[PBE] NaPF6 (Fm-3m, cubic): elastic shear modulus = 9 GPa, Young modulus = 24 GPa
[r2SCAN] GdAl2C2 (P-3m1, trigonal): average volume per atom = 13.0 Å3/atom
[r2SCAN] Ni9Bi (C2/m, monoclinic) (remark: the magnetic order is undecided): magnetic moment = 0.59 Bohr magnetons per atom
[r2SCAN] SrZn (Pnma): average volume per atom = 31.4 Å3/atom
[PBE] GdSiB (P-6m2, hexagonal): elastic shear modulus = 108 GPa, Young modulus = 252 GPa
[HSE06] LiCoO2 (Pmma, orthorhombic): calculated band gap = 2.57 eV
[r2SCAN+rVV10] Zr2Te3I (Pm, monoclinic): magnetic moment = 0.00 Bohr magnetons per atom
[r2SCAN+U] La2CoIrO6 (P21/c): calculated direct band gap = 0.23 eV; vs experiment: band gap 0.26 eV (thermal activation of resistivity)
[HSE06] K2As (P42/mnm, tetragonal): formation energy = -0.29 eV per atom
[r2SCAN] alpha-Al4SiC4: bulk modulus = 163 GPa; vs experiment: bulk modulus 182 GPa (powder, 295 K, energy-dispersive synchrotron X-ray diffraction to 6 GPa)
[r2SCAN+rVV10] KCaCl3 (Pm-3m): magnetic moment = 0.00 Bohr magnetons per atom
[r2SCAN+U] MnMoO4 (I41/a): largest local moment = 4.37 Bohr magnetons, μ0M = 0.00 T, ferromagnetic stabilization energy relative to the lowest competing magnetic order = -3 meV per magnetic atom
[optB86b-vdW] HgCdF4 (Pmc21, orthorhombic): magnetic moment = 0.00 Bohr magnetons per atom
[r2SCAN+U+rVV10] Rb3Mn2Br7 (P63, hexagonal) (remark: the magnetic order is undecided): magnetic moment = 0.00 Bohr magnetons per atom
[r2SCAN] Pd3PbSbS2 (R-3m, rhombohedral): formation energy = -0.42 eV per atom
[r2SCAN] Zr5Si3B (P63/mcm): magnetic moment = 0.00 Bohr magnetons per atom
[r2SCAN] Pa2N2Po (I4/mmm, tetragonal): elastic shear modulus = 53 GPa, Young modulus = 132 GPa
[r2SCAN] KNbS2 (P63/mmc, hexagonal): magnetic moment = 0.00 Bohr magnetons per atom
[PBE] cubic perovskite LaScO3 (Pm-3m): volumetric mass density = 5.71 g/cm^3, decomposition energy (negative if stable) = 195 meV/atom, cohesive energy Ec = 6.86 eV per atom; vs experiment: LaScO3 (perovskite, Pnma): density 5.786 g/cm³ (from unit-cell volume)
[r2SCAN] WOCl3 (P42/mnm): formation energy = -1.44 eV per atom; vs experiment: WOCl3 (phase not stated): formation enthalpy -694.1 kJ/mol, or -1.439 eV/atom (single crystal)
[HSE06] LiGaSi2N4 (Cc): calculated direct band gap = 4.90 eV, volumetric mass density = 4.01 g/cm^3, decomposition energy (negative if stable) = 92 meV/atom
[HSE06] K2BaS2 (P-3m1, trigonal): calculated band gap = 3.66 eV
[PBEsol] Ti2AuN (P63/mmc, hexagonal): volumetric mass density = 9.77 g/cm^3, total density of states (TDOS) at EF = 0.35 per eV per atom
[r2SCAN] Ca3LuCu (Cmcm, orthorhombic): magnetic moment = 0.00 Bohr magnetons per atom